{"compound": "AlMgRhZr", "space_group": "F-43m, cubic", "method": "B3LYP", "computed VBM–CBM gap [eV]": 1.28}
{"compound": "GdTeSe2O", "space_group": "P4/nmm", "method": "PBEsol+U", "density of states N(E) averaged over approximately EF ± 0.2 eV [states/eV per atom]": 0.139, "spin polarization around the Fermi energy [%]": 0.16, "max. atomic spin moment ms [μB]": 6.854}
{"compound": "Ga2AlBAs4", "space_group": "P3m1", "method": "HSE06", "remark": "without LO-TO splitting", "highest Γ-point phonon frequency [cm-1]": 633}
{"compound": "Br4Na2Pb", "space_group": "Cmmm, orthorhombic", "method": "MS1", "V/N [Å³ per atom]": 32.4}
{"compound": "BaSrTiS4", "space_group": "P21/m", "method": "r²SCAN+SOC", "computed VBM–CBM gap [eV]": 2.54}
{"compound": "In2CH2", "space_group": "P-3m1, trigonal", "method": "PBEsol", "remark": "doubtful", "harmonic average of the effective mass of holes over crystal directions [m_0]": 0.257}
{"compound": "BeCdSeTe", "space_group": "Pmm2, orthorhombic", "system": "+1.5% uniaxial strain along [001], other dimensions held", "method": "PBEsol0", "computed VBM–CBM gap [eV]": 2.33}
{"compound": "Be2LiNaP2", "space_group": "P-3m1, trigonal", "method": "PBEsol", "computed VBM–CBM gap [eV]": 1.43}
{"compound": "ferroelectric orthorhombic hafnium dioxide", "method": "LDA", "computed minimum direct band gap [eV]": 4.462, "observed": "HfO2 (monoclinic, P21/c): smallest direct gap = 5.61 eV (powder, 300 K, diffuse reflectance)"}
{"compound": "CuTiZr2", "space_group": "P4/mmm, tetragonal", "system": "+2% biaxial strain in the (100) plane", "method": "SevenNet-0 (machine-learned potential)", "softest optical mode frequency at q = 0 (negative if unstable) [cm-1]": 93.20}
{"compound": "Cu2LaLuO2Se2", "space_group": "P4mm, tetragonal", "method": "r2SCAN", "harmonic average of the effective mass of holes over crystal directions [m_0]": 0.620}
{"compound": "Al2NbNi", "space_group": "Pmmn, orthorhombic", "method": "PBEsol", "B0 [GPa]": 155}
{"compound": "AsB4N2P", "space_group": "Pmm2, orthorhombic", "method": "PBEsol", "Hill-averaged shear modulus GH [GPa]": 193.9, "VRH-averaged elastic modulus E [GPa]": 449.0, "isotropic Poisson ratio (VRH)": 0.158, "Vickers hardness (empirical model) [GPa]": 29.28, "polycrystalline longitudinal sound velocity [km/s]": 10.81, "transverse sound velocity vt of the polycrystalline aggregate [km/s]": 6.890}
{"compound": "H2AlCoO4", "space_group": "Cm", "method": "LDA", "remark": "doubtful: it includes the strain energy of another functional's geometry", "E_f [eV/atom]": -1.97}
{"compound": "RhCuTe4", "space_group": "P2/m", "system": "+1.6% uniaxial strain along [100]", "method": "HSEsol", "computed VBM–CBM gap [eV]": 0.00}
{"compound": "NiCuC4N4", "space_group": "Cmcm", "method": "rev-vdW-DF2+U", "net magnetic moment μ [Bohr magnetons per atom]": 0.10}